DFT results

Task: estimate the r2SCAN+rVV10 result for ordered Mg<sub>0.2</sub>Cd<sub>0.8</sub>Te (I-4).
Answer: average volume per atom 34 A^3/atom

Task: estimate the DFT-r2SCAN result for Cu<sub>2</sub>Cr<sub>3</sub>TiSe<sub>8</sub> (R-3m).
Answer: average volume per atom 20 A^3/atom

Q: What does DFT-r2SCAN give for Fe<sub>8</sub>Al (R-3)?
A: The average volume per atom is 12 A^3/atom.

Task: estimate the r2SCAN+U result for Lu<sub>2</sub>CuO<sub>4</sub> (I4/mmm).
Answer: average volume per atom 12 A^3/atom

Task: estimate the r2SCAN+rVV10 result for Bi2S3 (P21/c).
Answer: average volume per atom 26 A^3/atom
When Bi2S3 (Pnma) is measured, the volume is 25.36 Å³/atom (diffraction).

Task: estimate the DFT-r2SCAN result for Zr<sub>3</sub>Ge<sub>2</sub> (P4/mbm).
Answer: average volume per atom 19 A^3/atom

Q: What does DFT-r2SCAN give for Rb<sub>2</sub>Cr<sub>2</sub>O<sub>7</sub> (C2/c)?
A: The average volume per atom is 18 A^3/atom.
When Rb2Cr2O7 (C2/c) is measured, the volume is 17.69 Å³/atom (diffraction).

Q: What does DFT-r2SCAN give for ordered Ba<sub>0.5</sub>Ca<sub>0.5</sub>O (Pnma)?
A: The average volume per atom is 18 A^3/atom.

Task: estimate the DFT-r2SCAN result for Na<sub>3</sub>InO<sub>3</sub> (P-1).
Answer: average volume per atom 15 A^3/atom

Q: What does r2SCAN+rVV10 give for HgCd<sub>2</sub>S<sub>3</sub> (Cmc2<sub>1</sub>)?
A: The average volume per atom is 25 A^3/atom.

Task: estimate the r2SCAN+rVV10 result for K2SeO4 (P21/c).
Answer: average volume per atom 15 A^3/atom
In experiments on K2SeO4 (Pnma), the volume is 17.19 Å³/atom (diffraction).

Task: estimate the DFT-r2SCAN result for MoRh<sub>2</sub> (Pnma).
Answer: average volume per atom 14 A^3/atom

Task: estimate the r2SCAN+rVV10 result for Hg3ZnTe4 (I-42m).
Answer: average volume per atom 33 A^3/atom

Q: What does DFT-r2SCAN give for Hf6RuSb2 (P-62m)?
A: The average volume per atom is 21 A^3/atom.

Q: What does DFT-r2SCAN give for Al4CON2 (Pmn21)?
A: The average volume per atom is 11 A^3/atom.

Q: What does DFT-r2SCAN give for GdZnGe (P6<sub>3</sub>/mmc)?
A: The average volume per atom is 21 A^3/atom.

Task: estimate the revTPSS result for AlB2-type TaB<sub>2</sub>.
Answer: average volume per atom 9 A^3/atom
When it is measured, the volume is 8.93 Å³/atom (diffraction).

Task: estimate the r2SCANh result for K3B6O10Cl (R3m).
Answer: average volume per atom 13 A^3/atom
Measurements on it find a volume of 12.99 Å³/atom (296 K, diffraction).

Q: What does DFT-r2SCAN give for NaP2 (C2/m)?
A: The average volume per atom is 21 A^3/atom.

Q: What does DFT-r2SCAN give for SmVO<sub>4</sub> (I4<sub>1</sub>/amd)?
A: The average volume per atom is 14 A^3/atom.
When it is measured, the volume is 13.89 Å³/atom (diffraction).

Task: estimate the DFT-r2SCAN result for TaV<sub>2</sub>C (C2/m).
Answer: average volume per atom 13 A^3/atom

Task: estimate the r2SCAN+rVV10 result for K5Sn2 (R-3m).
Answer: average volume per atom 38 A^3/atom

Q: What does HSE06+D3 give for Ag2SnTe2Se (Cmc21)?
A: The average volume per atom is 30 A^3/atom.

Task: estimate the r2SCAN+rVV10 result for GeTe<sub>2</sub> (I-42d).
Answer: average volume per atom 34 A^3/atom